Simulation summary

We ran PET-OMat-S (machine-learned potential) on the (110) surface of Hf2RuNi (P4/mmm) (6.7 Å film) and found that its E_surf is 1.72 J/m^2.
When an ordered Hf0.5Zr0.5N(110) slab (P4/mmm, no. 123) (4.5 Å film) is calculated with GGA-PBE (remark: doubtful: it includes the strain energy of another functional's geometry), the E_surf is 1.48 J/m^2.
We ran PET-OMAD-S (machine-learned potential) on an Al2 C1 S1(11-20) slab (R-3m, no. 166) (8.0 Å film) and found that its E_surf is 1.78 J/m^2.
When a C2 K2 Pt1(11-20) slab (P-3m1, no. 164) (7.6 Å film) is calculated with PET-OMat-S (machine-learned potential), the E_surf is 0.32 J/m^2.
When a B2 N3 Sc1(110) slab (C2/m, no. 12) (7.6 Å film) is calculated with DFT-LDA (remark: doubtful: it includes the strain energy of another functional's geometry), the E_surf is 2.09 J/m^2.
When an Au1 Ga1(001) slab (Pnma, no. 62) (9.7 Å film) is calculated with PBE+D4 (remark: doubtful: it includes the strain energy of another functional's geometry), the E_surf is 1.30 J/m^2.
We ran GGA-PBEsol on an Al1 Ga1 N1 P1(11-20) slab (P3m1, no. 156) (3.5 Å film) and found that its E_surf is 0.43 J/m^2.
When a wurtzite HgS(11-20) slab (6.2 Å film) is calculated with GGA-PBE (remark: doubtful: it includes the strain energy of another functional's geometry), the E_surf is 0.11 J/m^2.
When the (110) surface of Li2AuGa (F-43m) (8.7 Å film) is calculated with r2SCAN+D3(BJ) (remark: doubtful: it includes the strain energy of another functional's geometry), the E_surf is 1.12 J/m^2.
When the (110) surface of TiTaRu2 (P4/mmm) (4.3 Å film) is calculated with rev-vdW-DF2 (remark: doubtful: it includes the strain energy of another functional's geometry), the E_surf is 2.48 J/m^2.
We ran PET-OMat-S (machine-learned potential) on a Hf1 N6 Ti5(100) slab (C2/m, no. 12) (19.4 Å film) and found that its E_surf is 1.39 J/m^2.
We ran MACE-MPA-0 (machine-learned potential) on a B20 MnGe(001) slab (9.5 Å film) and found that its E_surf is 1.24 J/m^2.
When the (10-10) surface of hcp Al (P63/mmc) (4.9 Å film) is calculated with WC (remark: doubtful: it includes the strain energy of another functional's geometry), the E_surf is 0.86 J/m^2. In the lab, Al (Fm-3m) shows a mean surface energy of 0.98 J/m² (crystal-vapor).
We ran PW91 on a Li3 P1 S4(100) slab (I-42m, no. 121) (5.5 Å film) (remark: doubtful: it includes the strain energy of another functional's geometry) and found that its E_surf is 0.43 J/m^2.
We ran SevenNet-0+D3(BJ) (machine-learned potential) on an ordered Zr0.5Ti0.5O2(110) slab (C2/m, no. 12) (7.3 Å film) and found that its E_surf is 0.80 J/m^2.
We ran SevenNet-l3i5 (machine-learned potential) on a monoclinic NaNiO2(100) slab (10.0 Å film) and found that its E_surf is 1.06 J/m^2.
When a Cu1 P2(001) slab (P21/c, no. 14) (3.5 Å film) is calculated with GGA-PBE, the E_surf is 0.79 J/m^2.
When an O2 Ti1(001) slab (Pnma, no. 62) (9.0 Å film) is calculated with r²SCAN, the E_surf is 0.86 J/m^2. As measured, O2 Ti1 (rutile, P42/mnm) has a mean surface energy of 2.2 J/m² (surface enthalpy).
We ran GGA-PBE on a C1b MnPtSb(110) slab (6.6 Å film) and found that its E_surf is 1.00 J/m^2.
We ran GGA-PBE on the (11-20) surface of In2Al3AsSb4 (R3m) (6.7 Å film) and found that its E_surf is 0.44 J/m^2.
We ran r²SCAN on a Ge1 Si1 Ta1(0001) slab (P3212, no. 153) (6.7 Å film) (remark: doubtful: it includes the strain energy of another functional's geometry) and found that its E_surf is 2.18 J/m^2.
We ran GGA-PBE on a Ge2 Lu1 Ni2(100) slab (I4/mmm, no. 139) (4.0 Å film) and found that its E_surf is 1.29 J/m^2.
We ran vdW-DF-C09 on the (100) surface of WRuN (P4/nmm) (4.2 Å film) (remark: doubtful: it includes the strain energy of another functional's geometry) and found that its E_surf is 2.87 J/m^2.
When a C1 Mo3 N1 Ti1(100) slab (Imm2, no. 44) (6.4 Å film) is calculated with PET-OMAD-S (machine-learned potential), the E_surf is 2.19 J/m^2.
When the (111) surface of Pt (Fm-3m) (9.2 Å film) is calculated with GGA-PBE, the E_surf is 1.45 J/m^2. When Pt (Fm-3m) is measured, the mean surface energy is 2.49 J/m² (by extrapolating the liquid's surface tension to 0 K).
When the (11-20) surface of RhCo4Ni2 (R3m) (6.4 Å film) is calculated with GGA-PBE, the E_surf is 2.23 J/m^2.
When a wurtzite MgTe(10-10) slab (P63mc, no. 186) (8.0 Å film) is calculated with DFT-LDA (remark: doubtful: it includes the strain energy of another functional's geometry), the E_surf is 0.37 J/m^2.
We ran SevenNet-0 (machine-learned potential) on a Cu2 Ni1 Sn1(010) slab (P21/m, no. 11) (4.3 Å film) and found that its E_surf is 0.93 J/m^2.
When the (010) surface of Sb4Se3Te3 (C2/m) (4.2 Å film) is calculated with SevenNet-l3i5+D3(BJ) (machine-learned potential), the E_surf is 0.35 J/m^2.
We ran SevenNet-l3i5 (machine-learned potential) on the (010) surface of Ga3Al2As5 (Cm) (6.0 Å film) and found that its E_surf is 0.63 J/m^2.
We ran r²SCAN on an ordered Sr0.5Ca0.5TiO3(100) slab (I-42m, no. 121) (5.5 Å film) and found that its E_surf is 1.00 J/m^2.
When an ordered Ge0.5Si0.5O2(010) slab (Cmmm, no. 65) (9.2 Å film) is calculated with r2SCAN+D3(BJ), the E_surf is 1.62 J/m^2.